With r2SCAN+U, we obtain for Mn2ScO4F (R-3m) a largest atomic magnetic moment of 3.18 μB and a magnetisation μ_0M of 0.00 T. Calculations on Rb2MnF5 (P4/mmm) with r2SCAN+U yield a largest atomic magnetic moment of 3.29 μB, a magnetisation μ_0M of 0.00 T and an energetic preference for ferromagnetism over the lowest-lying alternative ordering of -43 meV per magnetic atom. As measured, it has an ordered moment of 3.3 μB (for Mn, neutron powder diffraction). With r2SCAN+rVV10, we obtain for RbFeBeAs2 (Cmme) a largest atomic magnetic moment of 3.00 μB, a magnetisation μ_0M of 0.00 T and an energetic preference for ferromagnetism over the lowest-lying alternative ordering of -334.8 meV per magnetic atom. Calculations on FeCo6Ga (#187) with r²SCAN yield a largest atomic magnetic moment of 2.95 μB, a magnetisation μ_0M of 1.70 T, an abs(P(E_F)) of 66 % and an energetic preference for ferromagnetism over the lowest-lying alternative ordering of 95 meV per magnetic atom. Calculations on Na7Mn2Cl8F3 (#25) with r2SCAN+U yield a largest atomic magnetic moment of 4.17 μB and a magnetisation μ_0M of 0.00 T. With r2SCAN+U+rVV10, we obtain for MnTi2O4 (#88) (remark: the magnetic order is undecided) a largest atomic magnetic moment of 4.04 μB, a magnetisation μ_0M of 0.43 T and an energetic preference for ferromagnetism over the lowest-lying alternative ordering of -21 meV per magnetic atom. Calculations on Mn2Ir4ZnGa (#123) with r²SCAN yield a largest atomic magnetic moment of 3.72 μB, a magnetisation μ_0M of 0.00 T, an abs(P(E_F)) of 0.0 % and an energetic preference for ferromagnetism over the lowest-lying alternative ordering of -98 meV per magnetic atom. Calculations on ScMnIn (#74) with r²SCAN yield a largest atomic magnetic moment of 3.85 μB, a magnetisation μ_0M of 0.00 T, an abs(P(E_F)) of 0.0 % and an energetic preference for ferromagnetism over the lowest-lying alternative ordering of -12 meV per magnetic atom. With r²SCAN, we obtain for Cs5MnO4 (#2) a largest atomic magnetic moment of 2.98 μB, a magnetisation μ_0M of 0.00 T and an energetic preference for ferromagnetism over the lowest-lying alternative ordering of -41 meV per magnetic atom. Calculations on Eu2FeH6 (Fm-3m) with r²SCAN yield a largest atomic magnetic moment of 6.72 μB, a magnetisation μ_0M of 1.70 T and an energetic preference for ferromagnetism over the lowest-lying alternative ordering of 17 meV per magnetic atom. Calculations on Ti7F27 (#148) with r2SCAN+U (remark: the magnetic order is undecided) yield a largest atomic magnetic moment of 0.71 μB and a magnetisation μ_0M of 0.03 T. Calculations on cesium hexafluoromanganate(IV) (#225) with r2SCAN+U+rVV10 (remark: the magnetic order is undecided) yield a largest atomic magnetic moment of 2.50 μB, a magnetisation μ_0M of 0.20 T and an energetic preference for ferromagnetism over the lowest-lying alternative ordering of 0.0 meV per magnetic atom. Calculations on Li2Fe3Ni9BP6 (#174) with r²SCAN yield a largest atomic magnetic moment of 2.63 μB, a magnetisation μ_0M of 0.38 T, an abs(P(E_F)) of 7 % and an energetic preference for ferromagnetism over the lowest-lying alternative ordering of 5 meV per magnetic atom. With r2SCAN+U, we obtain for Ni3HfB2O8 (#14) a largest atomic magnetic moment of 1.70 μB, a magnetisation μ_0M of 0.00 T and an energetic preference for ferromagnetism over the lowest-lying alternative ordering of -5 meV per magnetic atom. Calculations on barium monoferrite (#216) with r2SCAN+U yield a largest atomic magnetic moment of 3.62 μB, a magnetisation μ_0M of 0.00 T and an energetic preference for ferromagnetism over the lowest-lying alternative ordering of -453.4 meV per magnetic atom. Measurements on BaFe2O4 (gamma, stuffed tridymite, orthorhombic Cmc2_1, Cmc21) find an ordered moment of 3.74 μB (for Fe, 300 K, neutron powder diffraction). With GGA-PBE, we obtain for Na2MnSiO4 (Pc) a largest atomic magnetic moment of 3.89 μB, a magnetisation μ_0M of 0.00 T and an energetic preference for ferromagnetism over the lowest-lying alternative ordering of -5 meV per magnetic atom. With r²SCAN, we obtain for iron dinitride (#58) a largest atomic magnetic moment of 1.83 μB, a magnetisation μ_0M of 0.91 T and an abs(P(E_F)) of 35 %. Calculations on LiFeP2O7 (P21) with r2SCAN+U yield a largest atomic magnetic moment of 4.05 μB, a magnetisation μ_0M of 0.00 T and an energetic preference for ferromagnetism over the lowest-lying alternative ordering of -13 meV per magnetic atom. Measurements on it find an ordered moment of 4.6 μB (for Fe, at 1.5 K). Calculations on MnNiAs (#129) with r²SCAN yield a largest atomic magnetic moment of 3.79 μB, a magnetisation μ_0M of 0.00 T, an abs(P(E_F)) of 0.0 % and an energetic preference for ferromagnetism over the lowest-lying alternative ordering of -51 meV per magnetic atom. With r²SCAN, we obtain for Rb7Pd6PtF21 (#148) a largest atomic magnetic moment of 1.21 μB, a magnetisation μ_0M of 0.00 T and an energetic preference for ferromagnetism over the lowest-lying alternative ordering of -306 meV per magnetic atom. With r²SCAN, we obtain for TcO(SO4)·H2O (#12) a largest atomic magnetic moment of 1.47 μB and a magnetisation μ_0M of 0.29 T. With r2SCAN+rVV10, we obtain for TaNb2WS8 (#8) a largest atomic magnetic moment of 0.13 μB, a magnetisation μ_0M of 0.05 T, an abs(P(E_F)) of 8 % and an energetic preference for ferromagnetism over the lowest-lying alternative ordering of 7.2 meV per magnetic atom. With r²SCAN, we obtain for RbKAgF6 (Cm) a largest atomic magnetic moment of 0.37 μB, a magnetisation μ_0M of 0.00 T and an energetic preference for ferromagnetism over the lowest-lying alternative ordering of -2 meV per magnetic atom. With r2SCAN+U, we obtain for nickel pyrophosphate (#162) a largest atomic magnetic moment of 1.73 μB, a magnetisation μ_0M of 0.00 T and an energetic preference for ferromagnetism over the lowest-lying alternative ordering of -8 meV per magnetic atom.